First-principles data

NiCo2Ru2Si10 [No. 8], +2% biaxial strain parallel to (001) by PBEsol => longest distance from Co to its first shell of neighbours 2.367 Å, strain normal to the (001) plane -2.836 %
CdK2F2I2 [No. 123] by SevenNet-l3i5+D3(BJ) (machine-learned potential) => elastic constant C11 46.45 GPa, elastic constant C12 19.05 GPa, elastic constant C13 6.39 GPa, elastic constant C33 32.27 GPa, elastic constant C44 -1.17 GPa
CrB-type GaNd, +2% biaxial strain parallel to (010) by PBE => net magnetic moment 1.76 μB per atom
GaInSc2O6 [No. 146] by HSE06 => calculated band gap 5.03 eV
AlCuSiSe4 [No. 82], -1.5% biaxial strain parallel to (001) by PET-OMat-S (machine-learned potential) => energy relative to the unstrained cell 2.274 meV/atom, mean in-plane stress, positive in tension -1.051 GPa
AlGaO3 [No. 155] by PBEsol => static dielectric constant 12.7
Mn2Sc2Ca4O11 [No. 123] by r2SCAN (remark: not the ground state) => largest spin moment on one atom 2.382 μB
ZnCs4Cl6 [No. 229], under uniaxial strain of -1.5% in the [001] direction by HSE06@PBE => calculated smallest direct gap 5.350 eV
PtHfS4 [No. 10] by GW (G0W0@PBE) => calculated band gap 1.49 eV
diantimony trisulfide, nanosheet, uniaxially strained by -1.6% along a shortest lattice vector by PBE => mean distance to the nearest neighbour 2.712 Å, height between the outermost atoms 6.555 Å, shortest distance from S to its first shell of neighbours 2.665 Å, longest distance from S to its first shell of neighbours 2.904 Å, transverse strain in the plane 0.418 %
Nb4S3Se5 [P3m1], +1.5% biaxial strain in the (0001) plane by r2SCAN (remark: doubtful: the average over energy may be far from the value at the Fermi level itself, and can even change the other way) => density of states within about 0.4 eV of the Fermi level 0.698 states/eV per atom
pyrite-type palladium disulfide by PBE => volume 17.6 Å³ per atom [experiment: PdS2 (Pbca): volume = 18.99 Å³/atom (diffraction)]
Ga4AsSb3 [R3m] by LDA => volume 26.4 Å³ per atom
SnSi2Ge3 [P3m1] by r2SCAN => shear modulus (Hill average) 51.32 GPa, Young's modulus (Hill average) 124.2 GPa, elastic constant C11 144.8 GPa, elastic constant C12 36.37 GPa, elastic constant C13 29.81 GPa, elastic constant C33 161.5 GPa
yttrium orthoniobate [No. 4] by MACE-MPA-0 (machine-learned potential) => volume 12.5 Å³ per atom [experiment: YNbO4 (C2/c): volume = 12.22 Å³/atom (diffraction)]
BaRhAgAs2 [I-4m2], +3% biaxial strain in the (001) plane by PBEsol => density of states within about 0.2 eV of the Fermi level 0.556 states/eV per atom, energy relative to the unstrained cell 9.245 meV/atom, mean in-plane stress, positive in tension 2.472 GPa
AuCdSb [No. 129] by LDA => lattice constant a 5.061 Å, lattice constant c 5.575 Å, density 10.03 g/cm³, mean distance to the nearest neighbour 2.790 Å, shortest distance from Sb to its first shell of neighbours 2.797 Å, longest distance from Sb to its first shell of neighbours 2.992 Å
NiAg3Na3O4 [No. 186] by PBE+U => volume 16.5 Å³ per atom
Al2RuCo [No. 225] by r2SCAN (remark: doubtful) => density of states within about 0.2 eV of the Fermi level 0.362 states/eV per atom
hexagonal NiMg2 [No. 180] by LDA => lattice constant a 5.077 Å, lattice constant c 12.90 Å, density 3.712 g/cm³, mean distance to the nearest neighbour 2.583 Å, shortest distance from Ni to another atom 2.538 Å [experiment: a = 5.18, c = 13.19 Å (Ca), density = 3.43 g/cm³ (hexagonal, calculated from unit cell)]
AlInSb2 [No. 8], -1.5% biaxial strain parallel to (010) by PET-MAD-S 1.6 (machine-learned potential) => energy relative to the unstrained cell 4.334 meV/atom, mean in-plane stress, positive in tension -1.423 GPa
CuAgCo [No. 156] by r2SCAN (remark: not the ground state) => density of states within about 0.2 eV of the Fermi level 0.590 states/eV per atom, mean Fermi velocity 4.943 10⁵ m/s, spin polarisation near the Fermi level -55.14 %, largest spin moment on one atom 2.001 μB
CdHgZnSe3 [Imm2] by PBEsol (remark: doubtful: the gap is so narrow that the bands may be crossed or inverted) => calculated smallest direct gap 0.043 eV
In2PAs [No. 115] by HSE06 => calculated band gap 0.96 eV
SnSi7 [No. 156] by MACE-MPA-0 (machine-learned potential) => volume 22.2 Å³ per atom
hafnium titanate [No. 115], at 3 GPa by HSE06 => calculated smallest direct gap 4.011 eV
In2Sc3N5 [No. 139], -0.75% biaxial strain parallel to (110) by MACE-MPA-0 (machine-learned potential) => energy relative to the unstrained cell 1.380 meV/atom, mean in-plane stress, positive in tension -2.476 GPa
AlAuMn2 [No. 123] by PBEsol => formation energy -0.04 eV per atom
germanium-II by GFN1-xTB (tight binding) => volume 19.2 Å³ per atom [experiment: Ge (Fd-3m): volume = 22.64 Å³/atom (298 K, diffraction)]
Sn2Cu3Ag3 [No. 25] by AM05 => volume 16.4 Å³ per atom
Ge5SnSiC5 [No. 6], under uniaxial strain of -1% in the [010] direction by PBEsol => volume 13.8 Å³ per atom
Ni5PdFeMn [No. 71] by PBEsol => formation energy -0.06 eV per atom